DFT results

According to PBE, As2Ga2InP in #156 (+1% strain applied along the [11-20] axis) has a mean transverse strain of -0.250 %. According to WC, V3C2F in P-4m2 has a magnetic moment of 0.27 μB/atom. According to r2SCAN, C14 Cr2Ta has a volume of 13.7 Å³/atom. Measurements on it find a volume of 14.11 Å³/atom (diffraction). According to PBE, ZrW2TiSi4 in Pmm2 (remark: doubtful: it includes the strain energy of another functional's geometry) has a formation energy of -0.23 eV/atom. According to PBEsol, Ba2GeSi3 in #20 has a density of 4.675 g/cm³, a mean distance to the nearest neighbour of 2.684 Å, a lattice constant a of 6.563 Å, a lattice constant b of 14.23 Å and a lattice constant c of 6.564 Å. According to PBE, Hf2N5Ti3 in #166 ((0001) in-plane biaxial strain of +1%) has a density of states within about 0.2 eV of the Fermi level of 0.408 states/eV per atom, an energy relative to the unstrained cell of 3.028 meV/atom and a mean in-plane stress, positive in tension of 4.542 GPa. At the PBE level, Hg2STe in #69 (at p = 4 GPa) shows a density of states within about 0.2 eV of the Fermi level of 0.458 states/eV per atom. At the PBE level, Na4PtO4 in I4/m shows a density of 4.688 g/cm³, a mean distance to the nearest neighbour of 2.113 Å, a lattice constant a of 7.261 Å, a lattice constant c of 4.717 Å and a mean distance from the Pt site to its 4 nearest neighbours of 1.959 Å. According to HSE06@PBE, lutetium(III) fluoride in #165 has a computed band gap of 10.82 eV. At the AM05 level, MgLa2O4 in I4/mmm shows a computed smallest direct gap of 2.589 eV. According to HSE06@PBE, BiCd2O6Ta in #148 has a computed band gap of 3.12 eV. According to WC, lanthanum hexaboride in #221 has a volume of 10.1 Å³/atom. As measured, it has a volume of 10.26 Å³/atom (diffraction). At the HSE06@PBE level, SrAl2ZrO6 in P4/mmm (at 3 GPa) shows a computed band gap of 3.67 eV. At the PET-OMAD-S (machine-learned potential) level, MgO6Sr2Te in #123 (ordered P4/mmm structure with 67% unlike-atom pairs) shows a volume of 13.0 Å³/atom. According to PBE, In2MnNi4Sc in #166 ((0001) in-plane biaxial strain of -0.75%) has a magnetic moment of 0.52 μB/atom. At the r2SCAN level, Br5ClRb6 in #12 ((100) in-plane biaxial strain of -1%) shows a volume of 33.9 Å³/atom.